Simulation summary

When Mg1 O6 Ta2 (P42/mnm) is measured, the optical gap is 4.28 eV (at an unstated temperature, from the absorption edge in transmission, on a single crystal) and the band gap is 4.28 eV (absorption edge in optical transmission). We ran HSE on Mg1 O6 Ta2 in Pbcn, no. 60 and found that its calculated E_g (direct) is 5.89 eV, its calculated energy gap including spin-orbit interaction is 5.78 eV and its calculated lowest direct energy gap with spin–orbit effects is 5.86 eV.
When In5 Rb1 S8 in C2/m, no. 12 is calculated with HSE, the calculated E_g (direct) is 2.45 eV and the calculated energy gap including spin-orbit interaction is 2.33 eV.